Crystal  Space group  System  Method  Result  measured
cubic Li₂S  -  -  WC  calculated minimum direct band gap 4.040 eV  -
alpha-PbO2-type TiO₂  -  (001) facet, 4.9 Å film  PBEsol  ionization potential (IP) 7.01 eV  TiO2 (P42/mnm): ionisation energy = 7.36 eV (single crystal, (001) face, photoelectron spectroscopy)
Mn₃Pd₂Au  No. 65  (010) facet, 6.0 Å film  PBEsol  surface energy 1.73 J/m2  -
TaMo2CrN4  P-6m2  neutral Cr vacancy, 32-atom cell  TPSS  density of states N(E) averaged over approximately EF ± 0.4 eV 0.382 states/eV per atom  -
Fe₃Ni₄  No. 160  Mo substituting for Fe (site 2 of 3), 16.7% Mo  PBE  density of states N(E) averaged over approximately EF ± 0.4 eV 1.208 states/eV per atom; spin polarization near EF -47.72 %; total magnetic moment per cell 17.21 μ_B; largest atomic spin magnetic moment 2.618 μ_B  -
W₂MoSi₆  No. 69  (100) facet, 9.1 Å film  WC  density of states N(E) averaged over approximately EF ± 0.2 eV 0.479 states/eV per atom  -
PtPdSi₂  No. 31  -  rev-vdW-DF2  heat of formation -0.56 eV/atom  -
tetragonal SnO  -  2D sheet, 3 layers  LDA (VWN)  calculated minimum direct band gap 1.864 eV  bulk SnO (P4/nmm): smallest direct gap = 2.5 eV